Simulation summary

With BEEF-vdW, we obtain for La1 P1 Pd1 (I4_1md) (remark: without LO-TO splitting) a highest zone-center phonon of 296 cm⁻¹. With r2SCAN, we obtain for wurtzite boron monophosphide (uniaxial ε_[0001] = -3.6%, ε⊥ = 0) (remark: without LO-TO splitting) a highest zone-center phonon of 864 cm⁻¹. When unstrained BP (zinc blende, F-43m) is measured, the highest zone-centre phonon is 794 cm⁻¹ (300 K, Raman scattering). Calculations on Al1 Ni1 Sb1 (F-43m) with SG4 (remark: without LO-TO splitting) yield a highest zone-center phonon of 250 cm⁻¹. With PET-OMAD-S (machine-learned potential), we obtain for K1 Sc1 Te2 (P-42_1m) (remark: without LO-TO splitting) a highest zone-center phonon of 271 cm⁻¹. Calculations on Ag1 Cu1 Se4 Ti1 Zn1 (I-4) with r2SCAN (remark: without LO-TO splitting) yield a highest zone-center phonon of 314 cm⁻¹. With PBEsol, we obtain for Mg1 Se3 Te2 Zn4 (Cm) (+2% biaxial (001) strain at constant perpendicular cell length) (remark: without LO-TO splitting) a highest zone-center phonon of 274 cm⁻¹. With PBEsol, we obtain for LiGaSn (Fmmm) (remark: without LO-TO splitting) a highest zone-center phonon of 470 cm⁻¹. With PET-OMat-S (machine-learned potential), we obtain for Cd4 Co1 (I4/m) (+0.75% isotropic strain within the (001) plane) (remark: without LO-TO splitting) a highest zone-center phonon of 189 cm⁻¹. With r2SCAN, we obtain for Cu2InScO4 (C2/m) (remark: without LO-TO splitting) a highest zone-center phonon of 685 cm⁻¹. With PBEsol, we obtain for Al1 F6 Sc1 (Fm-3m) (remark: without LO-TO splitting) a highest zone-center phonon of 670 cm⁻¹. Calculations on AuFeI4 (I-4) with PBEsol (remark: not the ground state; without LO-TO splitting) yield a highest zone-center phonon of 228 cm⁻¹. With SevenNet-l3i5 (machine-learned potential), we obtain for YNiCuZn (R3m) (remark: without LO-TO splitting) a highest zone-center phonon of 220 cm⁻¹. Calculations on As1 Bi1 Mg2 Sb2 Sr4 (Pm) with PBEsol (remark: without LO-TO splitting) yield a highest zone-center phonon of 274 cm⁻¹. Calculations on Ge2Sn2S3Se (R3m) with r2SCAN (remark: doubtful: it relaxed to a cell whose proportions differ from the given one's by over 8%; without LO-TO splitting) yield a highest zone-center phonon of 267 cm⁻¹. Calculations on WC-type ruthenium monoboride (-2% isotropic strain within the (10-10) plane) with PET-OMAD-S (machine-learned potential) (remark: without LO-TO splitting) yield a highest zone-center phonon of 601 cm⁻¹. With PBEsol, we obtain for chalcopyrite CuBSe2 (remark: without LO-TO splitting) a highest zone-center phonon of 583 cm⁻¹. Calculations on S3 Se3 Sn2 Zr1 (P3m1) ([11-20] axis strained uniaxially by +1.5%) with HSE06+D3(BJ) (remark: without LO-TO splitting) yield a highest zone-center phonon of 345 cm⁻¹. With PBEsol, we obtain for WSnO4 (Pnna) (remark: without LO-TO splitting) a highest zone-center phonon of 952 cm⁻¹. In the lab, WSnO4 (Pnna) shows a highest zone-centre phonon of 778 cm⁻¹ (powder, micro-Raman spectroscopy). Calculations on elemental silicon (C2/m) with PBEsol (remark: without LO-TO splitting) yield a highest zone-center phonon of 532 cm⁻¹. When Si (diamond cubic, Fd-3m) is measured, the highest zone-centre phonon is 520 cm⁻¹ (single crystal, micro-Raman). Calculations on Al2 Pt1 Sr1 Zn1 (I4mm) with SevenNet-l3i5 (machine-learned potential) (remark: without LO-TO splitting) yield a highest zone-center phonon of 286 cm⁻¹. Calculations on Al3 As3 B1 Sb1 (P3m1) with r2SCAN (remark: doubtful: differences from other cells or methods may come from unequal k-meshes, smearings or other settings; without LO-TO splitting) yield a highest zone-center phonon of 558 cm⁻¹. Calculations on Ag1 Au2 Cs1 Se2 (C2/m) with PET-OMat-S (machine-learned potential) (remark: without LO-TO splitting) yield a highest zone-center phonon of 238 cm⁻¹. Calculations on Ba1 In1 Zn3 (I4mm) with r2SCAN (remark: without LO-TO splitting) yield a highest zone-center phonon of 154 cm⁻¹. With HSE06, we obtain for Al3 Sc2 Zn1 (R-3m) (remark: without LO-TO splitting) a highest zone-center phonon of 439 cm⁻¹. Calculations on ordered Sn0.5Ge0.5 (C2/m) (at p = 6 GPa) with r2SCAN (remark: without LO-TO splitting) yield a highest zone-center phonon of 299 cm⁻¹. With PBEsol, we obtain for MgCN2 (R-3m) (at 4 GPa) (remark: without LO-TO splitting) a highest zone-center phonon of 2177 cm⁻¹. Calculations on B2 PdCu with PBEsol (remark: without LO-TO splitting) yield a highest zone-center phonon of 223 cm⁻¹. With PBEsol, we obtain for Ag1 In1 S3 Zn1 (Cm) (using the AgCdInS3 cell parameters) (remark: without LO-TO splitting) a highest zone-center phonon of 308 cm⁻¹. Calculations on Co1 Pd1 Zr4 (P4/mmm) (using the Ti4CoPd cell parameters) with MACE-MPA-0 (machine-learned potential) (remark: without LO-TO splitting) yield a highest zone-center phonon of 281 cm⁻¹. Calculations on Bi1 Ir1 La1 O6 (P312) with PBEsol (remark: without LO-TO splitting) yield a highest zone-center phonon of 671 cm⁻¹. With r2SCAN, we obtain for W2NiAl3 (R-3m) (-3% uniaxial strain along [0001]) (remark: without LO-TO splitting) a highest zone-center phonon of 599 cm⁻¹. Calculations on Cd5OTe4 (I-4m2) with PET-OMAD-S (machine-learned potential) (remark: without LO-TO splitting) yield a highest zone-center phonon of 283 cm⁻¹.